compound & symmetry & method & remark & result & experiment \\
\hline
Ru₂PdNi₃GeSi₂ & No. 38 & DFT (r2SCAN) & - & ρ 9.148 g/cm3; average nearest-neighbor distance ⟨d_NN⟩ 2.328 Å; unit cell dimension a 3.714 Å; unit-cell edge length b 10.37 Å; c-axis lattice parameter 5.782 Å; mean Pd–neighbor distance (11 nearest neighbors) 2.686 Å & - \\
cubic perovskite BaSnO₃ & - & hybrid DFT (HSE06) & - & ρ 7.197 g/cm3; average nearest-neighbor distance ⟨d_NN⟩ 2.233 Å; unit cell dimension a 4.124 Å; mean Sn–neighbor distance (6 nearest neighbors) 2.062 Å & density = 7.24 g/cm³ (cubic, 298 K), a = 4.116 Å (cubic perovskite) \\
ordered Hf₀.₇₅Ti₀.₂₅Mo₂ & No. 115 & DFT (r2SCAN) & - & ρ 10.58 g/cm3; average nearest-neighbor distance ⟨d_NN⟩ 2.799 Å; unit cell dimension a 5.313 Å; c-axis lattice parameter 7.513 Å; mean Hf–neighbor distance (16 nearest neighbors) 3.152 Å & - \\
Sc2O3 & R-3c & DFT (r2SCAN) & - & ρ 3.887 g/cm3; average nearest-neighbor distance ⟨d_NN⟩ 2.072 Å; unit cell dimension a 5.349 Å; c-axis lattice parameter 14.27 Å; mean Sc–neighbor distance (6 nearest neighbors) 2.136 Å & Sc2O3 (cubic, Ia-3): density = 3.864 g/cm³ (298 K) \\
ordered ZrRhSb₀.₇₅As₀.₂₅ & No. 215 & hybrid DFT (HSE06) & - & ρ 8.429 g/cm3; average nearest-neighbor distance ⟨d_NN⟩ 2.678 Å; unit cell dimension a 6.212 Å; mean Sb–neighbor distance (4 nearest neighbors) 2.702 Å; mean As–neighbor distance (4 nearest neighbors) 2.655 Å & - \\
Sr2CaRuO6 & Fm-3m & DFT (r2SCAN) & not the ground state & ρ 4.976 g/cm3; average nearest-neighbor distance ⟨d_NN⟩ 2.128 Å; unit cell dimension a 8.196 Å; mean Sr–neighbor distance (12 nearest neighbors) 2.902 Å & - \\
ZrTiV2Mo4N8 & C2/m & DFT (r2SCAN) & - & ρ 7.750 g/cm3; average nearest-neighbor distance ⟨d_NN⟩ 2.124 Å; unit cell dimension a 9.861 Å; unit-cell edge length b 5.736 Å; c-axis lattice parameter 7.440 Å; lattice angle β of the conventional cell 131.4 degrees & - \\
TiCu₂Ag₆ & No. 71 & DFT (r2SCAN) & - & ρ 9.432 g/cm3; average nearest-neighbor distance ⟨d_NN⟩ 2.792 Å; unit cell dimension a 3.959 Å; unit-cell edge length b 8.510 Å; c-axis lattice parameter 8.594 Å; mean Cu–neighbor distance (12 nearest neighbors) 2.820 Å & - \\
Co4Pd3Pt & Cm & DFT-PBEsol & - & ρ 12.20 g/cm3; average nearest-neighbor distance ⟨d_NN⟩ 2.456 Å; unit cell dimension a 5.274 Å; unit-cell edge length b 8.002 Å; c-axis lattice parameter 5.013 Å; lattice angle β of the conventional cell 105.2 degrees & - \\
Sr₂NbSbO₇ & No. 8 & DFT (r2SCAN) & - & ρ 5.407 g/cm3; average nearest-neighbor distance ⟨d_NN⟩ 2.040 Å; unit cell dimension a 27.32 Å; unit-cell edge length b 3.970 Å; c-axis lattice parameter 5.684 Å; lattice angle β of the conventional cell 90.03 degrees & - \\
ordered KSbS₀.₅TeSe₀.₅ & No. 1 & hybrid DFT (HSE06) & - & ρ 3.818 g/cm3; average nearest-neighbor distance ⟨d_NN⟩ 2.779 Å; unit cell dimension a 6.676 Å; unit-cell edge length b 6.853 Å; c-axis lattice parameter 7.417 Å; mean Se–neighbor distance (2 nearest neighbors) 2.673 Å & - \\
ordered Ga₀.₇₅In₀.₂₅As₀.₈₇₅Sb₀.₁₂₅ & No. 8 & hybrid DFT (HSE06) & - & ρ 5.389 g/cm3; average nearest-neighbor distance ⟨d_NN⟩ 2.494 Å; unit cell dimension a 13.55 Å; unit-cell edge length b 8.243 Å; c-axis lattice parameter 7.143 Å; lattice angle β of the conventional cell 90.11 degrees & - \\
RhCo₂Ir₆ & No. 71 & DFT-PBEsol & - & ρ 19.23 g/cm3; average nearest-neighbor distance ⟨d_NN⟩ 2.621 Å; unit cell dimension a 3.735 Å; unit-cell edge length b 7.926 Å; c-axis lattice parameter 8.017 Å; mean Co–neighbor distance (12 nearest neighbors) 2.643 Å & - \\
TiVO4 & P212121 & DFT (r2SCAN) & - & ρ 4.305 g/cm3; average nearest-neighbor distance ⟨d_NN⟩ 1.825 Å; unit cell dimension a 5.125 Å; unit-cell edge length b 5.380 Å; c-axis lattice parameter 9.111 Å; mean Ti–neighbor distance (6 nearest neighbors) 1.963 Å & - \\
Al₂MoW₄ & No. 166 & DFT (r2SCAN) & - & ρ 13.46 g/cm3; average nearest-neighbor distance ⟨d_NN⟩ 2.633 Å; unit cell dimension a 4.462 Å; c-axis lattice parameter 19.01 Å; mean W–neighbor distance (8 nearest neighbors) 2.720 Å; mean Mo–neighbor distance (8 nearest neighbors) 2.706 Å & - \\
ordered Rb₂AgP₀.₅As₀.₅ & No. 38 & hybrid DFT (HSE06) & - & ρ 4.190 g/cm3; average nearest-neighbor distance ⟨d_NN⟩ 3.010 Å; unit cell dimension a 6.260 Å; unit-cell edge length b 10.48 Å; c-axis lattice parameter 8.014 Å; mean Rb–neighbor distance (15 nearest neighbors) 3.861 Å & - \\